Calculated properties

When NiZn (Pm-3m) is measured, the volume is 12.30 Å³/atom (diffraction). LAK gives β-NiZn (space group Pm-3m) a volume of 12.3 Å³/atom. GGA-PBEsol gives Hf3Ti2MoN6 (space group Pm) a volume of 10.5 Å³/atom. GGA-PBEsol predicts that cubic N4NbSc3 (space group Pm-3m) has a volume of 10.8 Å³/atom. GGA-PBEsol gives cubic BiHg3 (space group Fm-3m) a volume of 25.0 Å³/atom. r2SCAN+rVV10 predicts that tetragonal CdCu2HfO4 (space group P4mm) has a volume of 11.9 Å³/atom. r²SCAN gives Cu2Sc3GaO8 (space group R-3m) (+1.5% biaxial strain in the (11-20) plane) (remark: doubtful: the cells may differ in a second way, such as a distortion that only some of them made, so their differences needn't come from the stated change) a volume of 11.5 Å³/atom. As measured, Ni2Se2Tl (I4/mmm) has a volume of 20.28 Å³/atom (diffraction). SevenNet-l3i5 (machine-learned potential) gives tetragonal Ni2Se2Tl (space group I4/mmm) a volume of 20.2 Å³/atom. rigid-ion Morse (force field) gives rhombohedral Al2O6SrZr (space group R32) (pressure: 8 GPa) a volume of 10.0 Å³/atom.